DFT results

HSE03 run on MnTeMoO₆ [P2₁2₁2], 2D slab, N = 2 layers (remark: not the ground state) finished: theoretical band-gap energy = 2.63 eV
HSEsol run on Ti₃GeC [Cmcm], (110) slab, film 12.1 angstroms in thickness finished: theoretical band-gap energy = 0.00 eV
HSE06+D3 run on Mo₂Se₃Te [P2/m], 2D slab, N = 3 layers finished: theoretical band-gap energy = 1.38 eV; vs measured: Mo2Se3Te (alloy, P63/mmc): optical gap = 1.42 eV (1 layer, photoluminescence peak)
DFT-HSE06 run on BiSb3Te6 [Imm2], (100) surface, 8.7 Å film finished: theoretical band-gap energy = 0.00 eV; vs measured: bulk BiSb3Te6 (alloy, R-3m): band gap = 0.17 eV (FTIR absorption edge)
r2SCAN+D3(BJ) run on HfSeTe [P2₁/m], 2D slab, layer number N = 1 finished: theoretical band-gap energy = 0.26 eV
HSE03 run on ZrSnPtS₆ [Cm], 2D slab, layer number N = 1 finished: theoretical band-gap energy = 1.94 eV
DFT-HSE06 run on MnPtGe [P6̄m2], (112̄0) slab, film 6.4 angstroms in thickness finished: theoretical band-gap energy = 0.00 eV
DFT-r2SCAN run on SrCaO₂ [P4/mmm] finished: theoretical band-gap energy = 3.86 eV
HSEsol run on ScAg₈ [I4/mmm], (110) slab, film 12.2 angstroms in thickness finished: theoretical band-gap energy = 0.00 eV
PBEsol+SOC run on NpAsS [P4/nmm], (100) slab, film 5.7 angstroms in thickness finished: theoretical band-gap energy = 0.00 eV
DFT-PBEsol run on Ti₃Pd₂ [P4/mmm], (110) slab, film 6.0 angstroms in thickness finished: theoretical band-gap energy = 0.00 eV
DFT-PBEsol run on Zr₂S₃ [C2/m], (010) slab, film 21.4 angstroms in thickness finished: theoretical band-gap energy = 0.00 eV